## chalcopyrite ZnSiAs2 (I-42d)
DFT-HSE06 results
hole Fermi surface complexity factor (HSE06): 0.9
minimum effective mass of holes over all directions at the HSE06 level: 0.29 m_0
HSE06-calculated hole mass m_h along the highest-mass direction: 0.43 m_0
smallest HSE06-calculated vertical energy distance from the hole band to the next band near the VB edge: 0.04 eV
assured N_v*K* for holes (HSE06): 0.9
assured hole density-of-states effective mass (HSE06): 0.34 m_0

## Sc7GeS5 (Cmcm)
DFT-r2SCAN results
bulk modulus K: 100 GPa

## ZnFe (P4/nmm)
DFT-r2SCAN results
maximum atomic magnetic moment μ_max: 2.75 Bohr magnetons
spontaneous magnetization: 0.00 T
unsigned degree of spin polarisation at E_F: 0.00 %
energy of the lowest non-ferromagnetic order relative to the ferromagnetic state: -55 meV per magnetic atom

## calcium ferrite-type magnesium aluminium oxide (Pnma)
DFT-r2SCAN results
equilibrium crystal shape (ECS) elongation: 1.07
degree of flatness of the equilibrium particle shape: 1.32
percentage of total facet area from the dominant form in the equilibrium morphology: 36 %
weighted surface energy of the Wulff shape: 1.54 J/m²
formation energy E_f of 5 nm NPs: -3.075 eV atom⁻¹
Wulff shape sphericity Ψ: 0.903
observed: MgAl2O4 (spinel, Fd-3m): mean surface energy = 1.8 J/m² (surface enthalpy, average over faces, derived indirectly, oxide melt solution calorimetry)

## SnHgCuAgSe4 (I-4), Mg interstitial defect (Mg_i)
the study of a defect (r2SCAN, against HSE06's band edges) results
defect formation energy E_f (E_F at midgap, most favorable chemical potentials): 0.77 eV
ΔE_f of the interstitial (E_F at mid-gap, μ of the pure element): -1.72 eV

## Be2Ge2As3P (C2), antisite As on the Be sublattice (As_Be)
a hydrogen-like model (on r2SCAN's band mass) results
remark: a hydrogen-like estimate
donor level below the CBM (HSE06): 0.04 eV

## AlGa2InO6 (C2/c)
DFT-r2SCAN results
electron density-of-states effective mass: 0.29 m_0
hole density-of-states effective mass: 5.93 m_0
minimum energy separation to the next conduction band for states near the CBM: 3.33 eV
smallest principal value of the conduction-band effective mass tensor: 0.28 m_0
electron effective mass in the heaviest direction: 0.31 m_0
absolute CBM offset between spin channels: 0.00 eV

## W2SmTlO8 (C2/m)
DFT-r2SCAN results
V/N: 14.0 Å³/atom
observed: W2SmTlO8 (C2/c): volume = 13.82 Å³/atom (diffraction)

## Ni20La15BP20O10 (I4/m), treated as non-magnetic
DFT-r2SCAN results
theoretical density: 6.26 g/cm³
E_coh per atom: 5.53 eV atom⁻¹
Fermi-level density of states: 0.376 per eV per atom

## Tl4OTe (P21/m)
r2SCAN+rVV10 results
V/N: 30.2 Å³/atom

## Pd7ZrSm8Sb16 (I-4m2)
DFT-r2SCAN results
bulk modulus K: 73 GPa

## VFeTe2 (P3m1)
r2SCAN+rVV10 results
remark: the magnetic order is undecided
maximum atomic magnetic moment μ_max: 3.07 Bohr magnetons
spontaneous magnetization: 0.00 T
unsigned degree of spin polarisation at E_F: 0.00 %

## yuanjiangite (SnAu), (10-10) surface plane
DFT-r2SCAN results
surface energy σ: 0.63 J/m²

## La2PdI2 (R-3m)
r2SCAN+rVV10 results
theoretical density: 5.98 g/cm³
energy above the convex hull of competing phases: 44 meV per atom
E_coh per atom: 4.44 eV atom⁻¹
Fermi-level density of states: 0.19 per eV per atom

## Zr2TiC3 (P-3m1)
DFT-r2SCAN results
magnetic moment per atom: 0.00 Bohr magnetons per atom

## Au4CuMg3 (P4/mmm), (103) surface plane
DFT-r2SCAN results
surface energy σ: 1.01 J/m²

## CuY5Se4 (C2/m)
a search for surface states (r2SCAN, from the crystal's gap and with no slab) results
remark: with no slab calculated
calculated band gap of the surface at the semilocal level: 0.00 eV

## GaZnPt (P42/mmc)
DFT-r2SCAN results
calculated bandgap energy: 0.00 eV

## hawleyite (cadmium monosulfide)
the study of doping limits (r2SCAN+rVV10, against HSE06's band edges) results
E_C − E_F at the n-type doping limit: -0.873 eV
p-type doping limit above the VBM: -0.08 eV

## InOF (indium oxide fluoride) (Fddd)
DFT-HSE06 results
n-type Fermi surface complexity factor N_v*K* from HSE06: 1
HSE06 electron effective mass along the lightest direction: 0.28 m_0
largest principal electron effective mass (HSE06): 0.29 m_0
assured Fermi surface complexity factor for electrons from HSE06: 1
assured electron DOS mass m_de calculated with the HSE06 hybrid functional: 0.28 m_0
minimum vertical separation between the two lowest conduction bands near the CBM (HSE06, up to 5 eV): 4.73 eV

## cobalt(II) aluminate spinel
r2SCAN+U results
magnetic moment per atom: 0.00 Bohr magnetons per atom

## ScZr7 (P-6m2)
DFT-r2SCAN results
V/N: 23.5 Å³/atom

## HgAg2GeTe2Se2 (C2)
HSE06+D3 results
ΔH_f: -0.16 eV atom⁻¹

## α-NaFeO2-type potassium bismuth disulfide, (10-14) surface plane
r2SCAN+rVV10 results
surface energy σ: 0.35 J/m²

## Ti2GeO6 (P42/mnm), (110) surface plane
DFT-r2SCAN results
surface energy σ: 0.71 J/m²

## SnZnCuAgTe4 (I-4), treated as non-magnetic
DFT-r2SCAN results
V/N: 30.4 Å³/atom

## YCa3Te4 (R-3m)
r2SCAN+rVV10 results
theoretical density: 4.83 g/cm³
energy above the convex hull of competing phases: 14 meV per atom
E_coh per atom: 4.45 eV atom⁻¹
Fermi-level density of states: 0.20 per eV per atom

## RhMo11Si24 (P1)
r2SCANh results
ΔH_f: -0.43 eV atom⁻¹

## Au2SnF8 (C2/m)
DFT-r2SCAN results
theoretical density: 6.30 g/cm³
energy above the convex hull of competing phases: 43 meV per atom
E_coh per atom: 3.27 eV atom⁻¹

## Al2Cu5Pt (Pbam)
DFT-r2SCAN results
theoretical density: 9.35 g/cm³
energy above the convex hull of competing phases: 49 meV per atom
E_coh per atom: 4.38 eV atom⁻¹
Fermi-level density of states: 0.32 per eV per atom

## SrCuScTe3 (Cmcm)
r2SCAN+rVV10 results
theoretical density: 5.83 g/cm³
energy above the convex hull of competing phases: -7 meV per atom
E_coh per atom: 4.27 eV atom⁻¹

## La5C2Br9 (P-1)
DFT-r2SCAN results
shear elastic modulus: 15 GPa
Young's modulus (Y): 39 GPa